Crystal & Space group & Case & Method & Result & experimental value \\
\hline
MgTa2N3 & P63/mcm & - & r2SCAN meta-GGA & shear modulus 220 GPa; E-modulus 529 GPa & - \\
HgP2 & P63/mmc & - & optB86b-vdW & ΔH$_{f}$ 0.02 eV/atom & - \\
BeCoAlO4 & P4122 & temperature: 300 & HSE06 hybrid DFT & κ$_{L}$ along the highest-κ$_{L}$ direction (BTE, HSE06, 300 K) 46.80 W/m-K; average lattice thermal conductivity without isotope scattering at room temperature from the Boltzmann transport equation using HSE06 44.48 W/m-K; four-phonon scattering rate normalized to the total rate for heat-carrying phonons at room temperature (BTE at the HSE06 level) 1.6 %; phonon mean free path at 50% cumulative lattice thermal conductivity at room temperature (BTE, HSE06) 103.8 nm; HSE06 lattice thermal conductivity in the a direction at room temperature from the phonon BTE 43.12 W/m-K; bb component of the lattice thermal conductivity tensor at room temperature (BTE with HSE06 force constants) 43.12 W/m-K & - \\
spinel zinc cobaltite & - & - & r2SCAN+U & mass per unit volume 6.25 g/cm³; formation energy with respect to competing phases -47 meV per atom & - \\
Ni2MnS3 & P63/mmc & - & r2SCAN meta-GGA & compression modulus 99 GPa & - \\
LiNiPO4 & Pnma & (120) surface & r2SCAN+U & E$_{surf}$ 1.02 J m-2 & - \\
tetragonal Mo$_{4}$N$_{2}$H & I-4m2 & - & r2SCAN meta-GGA & mass per unit volume 9.30 g/cm³; formation energy with respect to competing phases 117 meV per atom; E$_{coh}$ 5.16 eV/atom; density of states at the Fermi energy 0.55 per eV per atom & - \\
cubic SbBr$_{4}$ & P-43m & (311) slab & r2SCAN+rVV10 & E$_{surf}$ 0.10 J m-2 & - \\
orthorhombic HfSn$_{2}$S$_{4}$ & Pbam & - & r2SCAN+rVV10 & magnetic moment 0.00 Bohr magnetons per atom & - \\
tetragonal Lu$_{2}$IBr$_{5}$ & P4$_{3}$22 & - & r2SCAN meta-GGA & ΔH$_{f}$ -1.98 eV/atom & - \\
cubic LiCd$_{3}$ & Pm-3m & - & r2SCAN meta-GGA & compression modulus 46 GPa & - \\
orthorhombic LaLuV$_{2}$O$_{6}$ & Pmn2$_{1}$ & temperature: 300 & Boltzmann equation in PET-OMat, on a structure that the potential relaxed and DFT didn't & mean relative phonon linewidth at room temperature (BTE, machine-learning potential) 2.84 %; MLIP-BTE fraction of phonon thermal conductivity arising from intermode tunneling at room temperature 12.25 %; four-phonon scattering fraction for heat-carrying phonons at room temperature (BTE, MLIP) 5.1 %; Λ at κ$_{cum}$/κ$_{L}$ = 0.5 (MLP-based phonon BTE, 300 K) 50.9 nm & - \\
monoclinic Al$_{4}$Ti$_{3}$O$_{12}$ & C2/m & temperature: 300 & r2SCAN meta-GGA & c-axis lattice thermal conductivity at room temperature from the Boltzmann transport equation with r2SCAN 4.53 W/m-K & - \\
hexagonal Ti$_{2}$InN & P6$_{3}$/mmc & - & GGA-PBEsol & ΔH$_{f}$ -1.21 eV/atom & - \\
HgTe6 & C2 & - & derived from AMSET without the carriers' screening of phonons (r2SCAN's bands fitted to HSE06's, with spin-orbit coupling), and from the phonons' Boltzmann equation (r2SCAN+rVV10) & peak n-type ZT at room temperature with the calculated lattice thermal conductivity 0.40 & - \\
MgTiB4 & Pmmm & (111) surface & r2SCAN meta-GGA & E$_{surf}$ 2.54 J m-2 & - \\
Cd2GaAsS2 & P3m1 & - & r2SCAN+rVV10 & compression modulus 66 GPa & - \\
orthorhombic Y$_{3}$Sb$_{2}$Te & Immm & - & r2SCAN+rVV10 & mass per unit volume 6.01 g/cm³; formation energy with respect to competing phases -7 meV per atom; E$_{coh}$ 5.03 eV/atom; density of states at the Fermi energy 0.30 per eV per atom & - \\
orthorhombic KGeSb & Pnma & - & perturbation theory (r2SCAN) & ε$_{∞}$ used in AMSET 6.4 & - \\
tetragonal NbTcN & P4/nmm & - & r2SCAN meta-GGA & compression modulus 316 GPa & - \\
cubic CsGe & P-43n & temperature: 300 & r2SCAN meta-GGA & c-axis lattice thermal conductivity at room temperature from the Boltzmann transport equation with r2SCAN 0.32 W/m-K & - \\
CeBiNSe2 & P4/nmm & - & r2SCAN meta-GGA & mass per unit volume 7.11 g/cm³; formation energy with respect to competing phases 50 meV per atom; E$_{coh}$ 4.36 eV/atom & - \\
tetragonal GeO$_{2}$ (germanium(IV) oxide) & I4/m & - & HSE06 hybrid DFT & calculated minimum vertical gap between the valence and conduction bands 5.05 eV; mass per unit volume 5.12 g/cm³ & GeO2 (rutile, P42/mnm): band gap 4.68 eV (10 K, optical absorption); GeO2 (tetragonal, P42/mnm): density 6.24 g/cm³ \\
tetragonal CsLiZn$_{2}$Te$_{3}$ & P4$_{2}$/mmc & - & r2SCAN+rVV10 & compression modulus 32 GPa & - \\